Calculated properties

crystal	symmetry	method	volume per atom [Å³ per atom]	measured
Ca2LiO6Os	P2_1/c	r2SCAN	11.4	-
InTeTi6	Pm-3	PBE	17.9	-
KLiCrO4	P63	PBE	16.4	KLiCrO4 (Pna21): volume = 15.01 Å³/atom (diffraction)
Y2Mn4O7	C2/m	r2SCAN+U	12.8	-
BH2O4Y	Fdd2	r2SCAN+rVV10	8.3	-
BaMg2O8P2	P321	r2SCAN	15.3	-
caesium dichlorobromide	R-3m	PBE	36.5	-
lead pyrosulfate	C2/c	PBE	19.1	-
Co6Sn5Y3	Immm	r2SCAN	19.0	-
Hg2Pt2Sr	I4/mmm	PBE	23.8	-
Cu5Co2O7	C2/m	r2SCAN+U	10.2	-
F6Rb2V	I4/mmm	PBE	18.8	-
potassium hexafluoroantimonate(V)	R-3	r2SCAN	18.3	-
LiN3Sr2Ti	P4/nmm	r2SCAN	14.6	-
BaGeSi	P2_13	PBE	27.1	-
F7SmZr	P2_1	PBE	16.8	volume = 15.87 Å³/atom (diffraction)
BaLiMnO3	Immm	r2SCAN+U	15.0	-
Ba2CuO4Pd	P2_1/m	r2SCAN	16.9	-
mercury(II) iodide	C2/m	r2SCAN+D4	41.4	HgI2 (P42/nmc): volume = 39.46 Å³/atom (diffraction)
Co4S5Se3	R3	r2SCAN	15.2	-
LuMoI2Cl4	Pmma	r2SCAN+U	35.1	-
BaLiMg	Imma	r2SCAN	34.8	-
PtSnU	F-43m	r2SCAN+rVV10	24.4	volume = 24.14 Å³/atom (diffraction)
Be2MnO3	Cmc21	r2SCAN	8.5	-
Al5MoTi4	P4/mmm	r2SCAN	15.8	-
La2OsO5	I4/m	PBE	15.3	-
AsCl3Sr3	Pm-3m	PBE	32.7	-
thorium oxyselenide	P4/nmm	r2SCAN+rVV10	19.0	volume = 18.88 Å³/atom (100 K, diffraction)
KNaSb2Sn	I-4m2	HSEsol	31.9	-
MnO4Rh	Cmmm	r2SCAN	9.8	-
Bi2Mn4Se7	R3m	r2SCAN+rVV10	23.2	-
C3Ca3Re	P6_3/m	r2SCAN	19.1	-